Simulation summary

## Co7Mo3Ti3 [No. 160], +0.75% biaxial strain in the (11-20) plane
r2SCAN results
electronic DOS in a window of about ±0.4 eV centered on the Fermi energy: 1.297 states/eV per atom
strain-induced change in total energy: 1.927 meV atom⁻¹
average of the two in-plane principal stresses (tension taken as positive): 3.201 GPa

## ZnCdTe2 [No. 115], +1.6% uniaxial strain along [001]
PET-MAD-S 1.6 (machine-learned potential) results
average volume per atom: 31.8 Å^3/atom

## TiZr4O10 [No. 71]
SevenNet-l3i5 (machine-learned potential) results
average volume per atom: 11.0 Å^3/atom

## Bi4AsO4I [No. 12]
r2SCAN+D3(BJ) results
remark: doubtful: it includes the strain energy of another functional's geometry
E_f: -0.96 eV per atom

## Ge2SSe, two-dimensional crystal
PBEsol results
ionization energy: 4.37 eV

## 2H-GaCuO2 [No. 194]
PBEsol results
average volume per atom: 10.9 Å^3/atom
experiment: GaCuO2 (R-3m): volume = 11.32 Å³/atom (diffraction)

## ScGeSbS4 [Cmme]
PET-OMat-S (machine-learned potential) results
E_f: -0.71 eV per atom

## double perovskite TaYBa2O6 [No. 225], +2% uniaxial strain along [110], other dimensions held
PBE results
remark: without LO-TO splitting
ω_max(Γ): 774 cm^-1

## TiMnO3 [No. 74]
CHGNet 0.3.0 (machine-learned potential) results
remark: not the ground state; without LO-TO splitting
ω_max(Γ): 751 cm^-1
experiment: TiMnO3 (ilmenite, R-3): highest zone-centre phonon = 684 cm⁻¹ (ceramic, 300 K, Raman spectroscopy)

## GaBNAs [No. 187], -1% uniaxial strain along [11-20]
PBE+D3(BJ) results
calculated lowest direct band-gap energy E_dir: 0.758 eV

## GeMoN2F4 [No. 38]
PET-MAD-S 1.6+D3(BJ) (machine-learned potential) results
average volume per atom: 14.8 Å^3/atom

## ZnMg2O3 [No. 164], -3.6% uniaxial strain along [0001], other dimensions held
PBE results
remark: doubtful
signed birefringence (nε − nω): -0.034